According to HSE06, Cd2SeTe (P-4m2) has a computed smallest direct gap of 1.044 eV.
At the rVV10 level, C3H3BrO2 (Cmc2_1) (at a pressure of 1 GPa) shows a computed smallest direct gap of 2.756 eV.
At the r2SCAN level, Ca5MgTe5S (Cm) (ε_biax = +1.5% in the (100) plane) shows a computed smallest direct gap of 2.489 eV.
According to r2SCAN, PbHfO3 (P6_3/mmc) has a computed smallest direct gap of 3.477 eV. Measurements on PbHfO3 (perovskite, Pbam) find a band gap of 3.4 eV (optical measurement).
According to PBEsol, Na6Si2O7 (P2/c) has a computed smallest direct gap of 3.338 eV.
According to HSE06+D3, monoclinic benzene (C6H6) (P21/c) (at 4 GPa) has a computed smallest direct gap of 5.122 eV.
According to PBEsol, La2Ti2O7 (P21) has a computed smallest direct gap of 2.887 eV. In experiments on it, the band gap is 3.8 eV (monoclinic perovskite).
At the sX-LDA level, RbLaSe2 (R-3m) (cell parameters taken from RbLaS2) shows a computed smallest direct gap of 2.604 eV and a hole mass (harmonic mean over directions) of 0.525 m_e.
According to LC-ωPBE, Ag2InBiI6 (R3) has a computed smallest direct gap of 7.226 eV.
At the HSE06+D3 level, BiSbS3 (C2/m) (cell parameters taken from BiSbSe3) shows a computed smallest direct gap of 1.518 eV.
According to SCAN, Hf2PtS6 (R-3) (cell parameters taken from Hf2PtSe6) has a computed smallest direct gap of 1.839 eV.
At the DD-r2SCANH level, Rb2TeO2F4 (I4/m) shows a computed smallest direct gap of 8.487 eV.
At the MN15 level, CaNb2O6 (P4/mmm) shows a computed smallest direct gap of 5.324 eV.
According to evGW0@r2SCAN, Cs2AlGaC4O12 (P-1) has a computed smallest direct gap of 7.289 eV.
According to HSE06+D3, face-centered cubic Ar (+1.6% biaxial strain in (111), no Poisson relaxation) has a computed smallest direct gap of 10.16 eV, an energy relative to the unstrained cell of -0.522 meV/atom and a mean in-plane stress, positive in tension of 0.074 GPa. In the lab, unstrained Ar (fcc, Fm-3m) shows a band gap of 14.2 eV.
At the r2SCAN+rVV10 level, In2PbCl2Br2 (C2/m) (+2.4% biaxial strain in (001), no Poisson relaxation) shows a computed smallest direct gap of 2.188 eV.
According to B3PW91, BaAl2O4 (P6_322) (+2.4% strain along [0001], no Poisson relaxation) has a computed smallest direct gap of 6.073 eV. Measurements on BaAl2O4 (P63) find an optical gap of 6.5 eV (roughly, at 10 K, by ultraviolet excitation spectroscopy, on a powder).
At the PBEsol+U level, CuAlS2 (R-3m) shows a computed smallest direct gap of 2.539 eV. As measured, CuAlS2 (I-42d) has a band gap of 3.49 eV (300 K, optical).
According to rev-vdW-DF2, Cu2Sb2O2SSe (P4mm) (remark: doubtful: the gap is so narrow that the bands may be crossed or inverted) has a computed smallest direct gap of 0.460 eV.
According to r2SCAN0, ZrPd2O6 (P-31m) has a computed smallest direct gap of 3.917 eV.
According to HSE06+D3, C2H4FNS (P-1) (at a pressure of 3 GPa) (remark: doubtful: the k-points may have missed a band edge, or a crossing of bands) has a computed smallest direct gap of 4.132 eV.
According to DSH, LaScCu2O4 (P-3m1) has a computed smallest direct gap of 4.483 eV.
At the DSH level, SrGeF (R-3m) (+2.25% shear strain between [1-100] and [11-20]) shows a computed smallest direct gap of 1.205 eV.
According to DD-RSH-CAM, NaNbWO6 (P-42_1m) (+1% biaxial strain in (001), no Poisson relaxation) has a computed smallest direct gap of 4.952 eV.